RuCoSi2, (001) film, about 9 Å thick, with Ir for the outermost Ru by GGA-PBEsol → E_vac − E_F 4.75 eV
3R-NbSe2 (R3m), sheet, 1 layer by PBE+D3(BJ) → E_vac − E_F 5.50 eV; vs experimental value: NbSe2 (P63/mmc): work function 5.9 eV
AgLi2P (P6_3/mmc), (0001) slab, 15.3 Å thin film by GGA-PBE → E_vac − E_F 2.11 eV
Cr3Fe2 (C2/m), (100) slab, 17.1 Å thin film by GGA-PBE (remark: doubtful) → E_vac − E_F 4.03 eV
ferric oxychloride (Pmmn), freestanding sheet, 1 ML by rev-vdW-DF2 (remark: not the ground state) → E_vac − E_F 6.58 eV
rock-salt titanium mononitride, (110) slab, 9.0 Å thin film by DFT-LDA → E_vac − E_F 3.46 eV; vs experimental value: TiN (Fm-3m): work function 4.6 eV
AgCoSb2 (P-3m1), (10-10) slab, 3.5 Å thin film by DFT-LDA → E_vac − E_F 4.87 eV
AlF5Fe (Immm), (100) slab, 9.0 Å thin film by GGA-PBEsol → E_vac − E_F 4.35 eV
MgPb, (100) surface slab, ca. 11 Å thick, in the ordered crystal's own setting, outermost Mg sites occupied by Li by GGA-PBEsol → E_vac − E_F 3.67 eV
PtSeTe (P3m1), (11-20) slab, 7.8 Å thin film by PW91 → E_vac − E_F 5.03 eV
ordered Hf0.4Zr0.6N (C2/m), (100) slab, 4.6 Å thin film by r2SCAN+SOC → E_vac − E_F 3.94 eV
nickel monosilicide, (001) surface slab, thickness ≈ 8 Å, Ge substituted for the outermost Si by DFT-LDA → E_vac − E_F 4.76 eV
tantalum diselenide, Nb_Ta in a sheet, site fraction 1/12 by GGA-PBEsol → E_vac − E_F 4.81 eV
AgAl (I41/amd), (001) surface, 10.5 Å film by WC → E_vac − E_F 4.52 eV
SeSiZn3 (P3m1), freestanding sheet, N = 3 layers by rev-vdW-DF2 (remark: doubtful) → E_vac − E_F 4.79 eV
Ti3CN2 (P-3m1), (10-10) surface, 10.4 Å film by GGA-PBEsol → E_vac − E_F 3.86 eV
PdSi, (100) film, about 11 Å thick, with Ge for the outermost Si by GGA-PBEsol → E_vac − E_F 4.75 eV
calcium monosilicide, (001) surface slab, thickness ≈ 8 Å, La substituted for the outermost Ca by r2SCAN+D3(BJ) → E_vac − E_F 2.47 eV
PdTaNbSe6 (Cm), sheet, 1 layer by GGA-PBE → E_vac − E_F 5.15 eV
IrPt3 (P4/mmm), (110) slab, 4.0 Å thin film by optB88-vdW → E_vac − E_F 6.01 eV
ordered In0.5Al0.5Bi (R-3m), (11-20) slab, 8.5 Å thin film by rev-vdW-DF2 → E_vac − E_F 4.36 eV
Au4LuZr (C2/m), (100) slab, 8.9 Å thin film by r²SCAN → E_vac − E_F 4.89 eV
CaF2-type cobalt disilicide, (111) slab, 18.4 Å thin film by RPBE → E_vac − E_F 5.01 eV; vs experimental value: CoSi2 (Fm-3m): work function 4.77 eV (photoemission in ultrahigh vacuum)
B4OsRu (Pmm2), (110) slab, 9.7 Å thin film by r²SCAN → E_vac − E_F 5.42 eV